TmOI (P4/nmm), temperature: 300 | Boltzmann equation in r²SCAN+rVV10 | mean lattice thermal conductivity at 300 K by the Boltzmann equation in r2SCAN: 6.04 W/(m K) | lattice thermal conductivity in its worst direction at 300 K by the Boltzmann equation in r2SCAN: 0.66 W/(m K) | ratio of the lattice thermal conductivity in r2SCAN with dispersion forces at 300 K in the best direction to that in the worst: 13.2 | mean width of the phonons, as a share of their frequency, in r2SCAN with dispersion forces at 300 K: 1.7 % | share of the lattice thermal conductivity that is tunnelling between modes at 300 K by the Boltzmann equation in r2SCAN: 2 %
β-BaZn2As2 (I4/mmm) | r2SCAN meta-GGA | formation energy: -0.8 eV/atom
TlCu3Te3 (P6_3/m) | r²SCAN+rVV10 | density: 8.22 g/cm³ | energy above competing phases: 93 meV/atom | cohesive energy: 3.24 eV/atom | states at Fermi level: 0.72 per eV per atom
PbSnI4 (P2/m) | r2SCAN meta-GGA | mean electron mass within the layers in r2SCAN: 0.28 mₑ
BaTaS3 (P63/mmc) | r2SCAN meta-GGA | depth of absorption at 30.4 nm by TDDFT: 37.7 nm | depth of absorption at 58.4 nm by TDDFT: 6.9 nm | reflectance at 30.4 nm by TDDFT: 0.31 % | reflectance at 58.4 nm by TDDFT: 21.8 % | depth of absorption at 30.4 nm over that at 58.4 nm: 5.5
BeB2O4 (R-3), gap: G0W0 | the Bethe-Salpeter equation (on r²SCAN's bands, from G0W0's gap) | theoretical photon energy of the first bright exciton (counted from G0W0's gap): 10.29 eV
In3PS2 (P3m1) | r²SCAN+rVV10 | formation energy: -0.5 eV/atom
In3NbS2 (P-3m1) | optB86b-vdW | density: 6.12 g/cm³ | states at Fermi level: 0.474 per eV per atom
TlOBr (Pmmn) | r²SCAN+rVV10 | volume: 23 Å³/atom
BaZnO2 (I-42d) | r2SCAN meta-GGA (remark: without LO-TO splitting) | highest zone-center phonon frequency: 556 cm-1
PdBe3 (I4/mmm) | a learned potential, which relaxed it where DFT didn't | volume, as a learned potential alone relaxes it: 9.70 Å³ per atom | formation energy, as a learned potential alone relaxes it: -0.329 eV per atom | energy above rivals, as a learned potential alone relaxes it: 71 meV per atom
KSb3O5 (P2_1/c) | r²SCAN, of the electrons alone, at long wavelengths | refractive index: 1.973 | birefringence: 0.141
Rb4PtZnO2 (C2/m) | HSE06 hybrid DFT | theoretical least direct gap: 2.19 eV
SbOBr (Pnma) | r²SCAN+rVV10 | volume: 24 Å³/atom
Au2ZrAl (Fm-3m) | r2SCAN meta-GGA | net magnetic moment: 0.0 μB/atom
BaHg2Pb2 (I4/mmm) | r2SCAN meta-GGA | net magnetic moment: 0.0 μB/atom
Sc2MoB6 (P6/mmm) | DFT (PBEsol) | density: 5.06 g/cm³ | states at Fermi level: 0.12 per eV per atom
LiLaO2 (R-3m) | r²SCAN+U | density: 4.13 g/cm³ | energy above competing phases: 120 meV/atom
Mg2PtGa (P6_3/mmc) | r2SCAN meta-GGA | share of sunlight that a flat surface absorbs: 42 % | plasmonic quality −ε1/ε2 at 800 nm: 0.42 | reflectance at 800 nm: 59 % | transmittance of daylight through a film 10 nm thick: 28 % | contrast of the reflectance between polarisations at 800 nm: 37 points
VPd2 (Immm) | r2SCAN meta-GGA | mean absorption of a small sphere in water from 400 to 700 nm: 9.4 μm² per μm³
NaAlF4 (Cmc2_1) | r²SCAN+rVV10 | volume: 12 Å³/atom; vs experiment: NaAlF4 (Cmcm): volume 11.86 Å³/atom (293 K, diffraction)
Hg4ZrCl5 (Amm2), wavelength: 633, thickness: 10 | r²SCAN+rVV10 | least plasma energy over polarisations: 0.23 eV | width of the clear window above the lowest plasmon: 0.00 eV | reflectance at 633 nm: 35 % | plasmonic quality −ε1/ε2 at 633 nm: 0.00 | lightness L*: 66 | redness a*: -1
Cs2CaSnO4 (P2/c) | r2SCAN meta-GGA | formation energy: -2.0 eV/atom
SnHSI (C2/m) | optB86b-vdW | net magnetic moment: 0.0 μB/atom
AlRhO3 (C2/m) | G₀W₀@r²SCAN | least direct gap by G0W0 from r2SCAN: 3.37 eV | excess of the least direct gap over the band gap by G0W0 from r2SCAN: 0.04 eV
Hf6Be15B8 (Fm-3m) | r2SCAN meta-GGA | volume: 10 Å³/atom
NaCuS (P6_3/mmc) | an optimally tuned hybrid (PBE-based) | tuned share of exact exchange at short range: 27.5 % | spread of the Wannier function that it's tuned on: 0.63 Å²
LaTcB2 (Amm2) | r²SCAN+rVV10 | density: 6.48 g/cm³ | energy above competing phases: 335 meV/atom | cohesive energy: 6.01 eV/atom | states at Fermi level: 0.42 per eV per atom
NaNbS2 (R3m) | r²SCAN+rVV10 | density-of-states mass of the electrons: 2.13 mₑ | electron mass in the lightest direction: 0.45 mₑ | electron mass in the heaviest direction: 0.79 mₑ | electrons' distance to the next band at their edge: 1.01 eV | density-of-states mass of the holes: 0.65 mₑ | hole mass in the lightest direction: 0.56 mₑ
CsNa2BAs2 (I4/mmm) | r2SCAN meta-GGA | electronic permittivity by r2SCAN: 4.76
Sm3Er3Tl2 (Im-3m) | r2SCAN meta-GGA | volume: 29 Å³/atom
CrB-type CaSi (Cmcm) | r²SCAN+rVV10 | formation energy: -0.6 eV/atom; vs experiment: formation enthalpy -99.21 kJ/mol (powder, 298 K, Knudsen effusion mass spectrometry and microbalance)